DFT results

Crystal & Space group & experiment & Theory & Volume [Å^3/atom] \\
\hline
Ag$_{4}$SiS$_{4}$ & C2 & - & DFT (r2SCAN) & 20.6 \\
RbMn(CN)3 & P21/c & volume = 17.48 Å³/atom (293 K, diffraction) & DFT (r2SCAN) & 16.7 \\
MgGa$_{2}$Al & Pnma & - & DFT (r2SCAN) & 18.0 \\
Cs$_{3}$Ag$_{2}$PuCl$_{8}$ & C2/m & - & r2SCAN+U & 35.2 \\
MgPd6Pt5 & Cmmm & - & DFT (r2SCAN) & 15.1 \\
monoclinic ULi$_2$Se$_3$ & C2/m & - & DFT (r2SCAN) & 23.0 \\
K(HF)(H$_{2}$PO$_{4}$) & P2$_{1}$/c & volume = 11.91 Å³/atom (250 K, diffraction) & DFT (r2SCAN) & 11.3 \\
Mg$_{4}$Pd$_{3}$Pt$_{2}$ & P$\bar{3}$m1 & - & DFT (r2SCAN) & 15.5 \\
CaHoCuS3 & Cmcm & - & DFT (r2SCAN) & 20.4 \\
PtCu5Zn4 & C2/m & - & DFT (r2SCAN) & 12.7 \\
half-Heusler HfIrBi & - & - & DFT (r2SCAN) & 22.0 \\
BaPt$_{3}$P$_{3}$ & Pm$\bar{3}$n & - & DFT (r2SCAN) & 20.6 \\
ordered KI$_{0.25}$Br$_{0.5}$Cl$_{0.25}$ & Imma & - & r2SCAN+rVV10 & 35.9 \\
TiNb$_{3}$Al$_{4}$ & Pmn2$_{1}$ & - & DFT (r2SCAN) & 16.6 \\
Ca$_{5}$Co$_{2}$Nb$_{4}$O$_{18}$ & Pc & - & r2SCAN+U & 11.6 \\
ordered ZrAs$_{0.25}$P$_{0.75}$ & R$\bar{3}$m & - & DFT (r2SCAN) & 19.0 \\
TiNiAuAl & F$\bar{4}$3m & - & DFT (r2SCAN) & 14.6 \\
Na$_{6}$UO$_{6}$ & R$\bar{3}$ & - & DFT (r2SCAN) & 14.0 \\
RbScHBP$_{2}$O$_{9}$ & P$\bar{1}$ & volume = 12.35 Å³/atom (293 K, diffraction) & DFT (r2SCAN) & 12.4 \\
ScHf$_{3}$Mn$_{8}$ & Cm & - & DFT (r2SCAN) & 16.1 \\
ordered YAgTe$_{0.5}$Se$_{1.5}$ & Cm & - & r2SCAN+rVV10 & 25.4 \\
Zr$_{3}$C & R$\bar{3}$m & - & DFT (r2SCAN) & 18.9 \\
KPuCl₅ & C2/c, No. 15 & - & r2SCAN+U & 34.4 \\
C$_{5}$H$_{8}$BF$_{3}$N$_{2}$ & P2$_{1}$/m & volume = 9.34 Å³/atom (173 K, diffraction) & r2SCAN+rVV10 & 8.8 \\